Computed values

* AlW₃Mo₂O₁₂ in Cmmm: r²SCAN+U bulk modulus B_0 236 GPa
* TiFe₂As in I4/mmm: r2SCAN bulk modulus B_0 175 GPa
* Fe₃Ni₂₄Ge₅ in Pm-3m: r2SCAN bulk modulus B_0 209 GPa
* InSn₂Sb in Pmmn: r²SCAN+rVV10 bulk modulus B_0 43 GPa
* marcasite FeTe₂: r2SCAN bulk modulus B_0 97 GPa
* MnP in P63/mmc: r2SCAN bulk modulus B_0 71 GPa; vs experiment: MnP (MnP-type orthorhombic, Pnma): bulk modulus = 116 GPa (high-pressure diffraction)
* FeNi₃ in I4/mmm: r2SCAN bulk modulus B_0 210 GPa
* LiMoO₃ in R3c: r2SCAN bulk modulus B_0 142 GPa